First-principles data

We ran r2SCAN+rVV10 on WO2Br2 [Cc] and found that its volume is 22 A^3/atom.

We ran r2SCAN on ZrAuZn<sub>4</sub> [P6/mmm] and found that its volume is 16 A^3/atom.

We ran r2SCAN on Eu<sub>2</sub>O<sub>2</sub>Te [I4/mmm] and found that its volume is 21 A^3/atom. When Eu2O2Te (I4/mmm) is measured, the volume is 19.88 Å³/atom (diffraction).

When Nb5Si2Sb [I4/mcm] is calculated with r2SCAN, the volume is 17 A^3/atom.

When Y<sub>2</sub>Zn<sub>6</sub>Al [C2/m] is calculated with r2SCAN, the volume is 18 A^3/atom.

When MgAgGa3 [P21/m] is calculated with r2SCAN, the volume is 18 A^3/atom.

We ran r2SCAN+rVV10 on NaY(IO3)4 [Cc] and found that its volume is 15 A^3/atom. As measured, it has a volume of 15.15 Å³/atom (293 K, diffraction).

When La8ZnBi5 [I-4] is calculated with r2SCAN+rVV10, the volume is 33 A^3/atom.

We ran r2SCAN+rVV10 on TaNbS<sub>4</sub> [Pm] and found that its volume is 20 A^3/atom.

When AgSnH2F8 [P-1] is calculated with r2SCAN+rVV10, the volume is 12 A^3/atom.

We ran r2SCAN on Fe<sub>4</sub>Co<sub>3</sub> [R-3m] and found that its volume is 11 A^3/atom.

When Pt<sub>2</sub>Ag<sub>5</sub>Au<sub>4</sub> [P2/m] is calculated with r2SCAN, the volume is 17 A^3/atom.

We ran r2SCAN on UMn<sub>5</sub>P<sub>3</sub> [Pnma] and found that its volume is 14 A^3/atom.

When LaCrZr<sub>2</sub>N<sub>4</sub> [Cmcm] is calculated with r2SCAN, the volume is 13 A^3/atom.

We ran r2SCAN+rVV10 on Ag<sub>2</sub>InSe<sub>3</sub> [Fdd2] and found that its volume is 27 A^3/atom.

When La<sub>6</sub>Ag<sub>5</sub>Sn [Immm] is calculated with r2SCAN, the volume is 28 A^3/atom.

When Fr<sub>2</sub>RbScBr<sub>6</sub> [Fm-3m] is calculated with r2SCAN+rVV10, the volume is 39 A^3/atom.

We ran r2SCAN on Mn<sub>3</sub>FeGe<sub>2</sub> [Ibam] and found that its volume is 15 A^3/atom.

When Ra<sub>2</sub>CuPoO<sub>6</sub> [I4/mmm] is calculated with r2SCAN+U, the volume is 15 A^3/atom.

When K<sub>3</sub>LiV<sub>2</sub>F<sub>9</sub> [C2/m] is calculated with r2SCAN+U, the volume is 13 A^3/atom.

We ran r2SCAN+rVV10 on TlSeO<sub>2</sub>F [P2<sub>1</sub>/m] and found that its volume is 19 A^3/atom.

We ran r2SCAN on MnFeCoSb [F-43m] and found that its volume is 13 A^3/atom.

We ran r2SCAN on TiNi<sub>5</sub>Pt<sub>6</sub> [Cmmm] and found that its volume is 13 A^3/atom.

We ran r2SCAN on ScPtIn [Pnma] and found that its volume is 20 A^3/atom.

When Zr2ZnAl [P4/mmm] is calculated with r2SCAN, the volume is 19 A^3/atom.

When Ni16GeP5 [P-1] is calculated with r2SCAN, the volume is 11 A^3/atom.

When Li<sub>2</sub>AuIn [F-43m] is calculated with r2SCAN, the volume is 17 A^3/atom. In experiments on it, the volume is 16.90 Å³/atom (diffraction).

We ran r2SCAN on Ag<sub>4</sub>ZnGa<sub>7</sub> [P-3m1] and found that its volume is 17 A^3/atom.

When Rb2KYF6 [P21/c] is calculated with r2SCAN, the volume is 20 A^3/atom.

We ran r2SCAN on Mg<sub>2</sub>BiSe [R-3m] and found that its volume is 24 A^3/atom.

When ZrNb<sub>3</sub> [Cmcm] is calculated with r2SCAN, the volume is 19 A^3/atom.

We ran r2SCAN on CuV<sub>4</sub>Se<sub>8</sub> [F-43m] and found that its volume is 20 A^3/atom.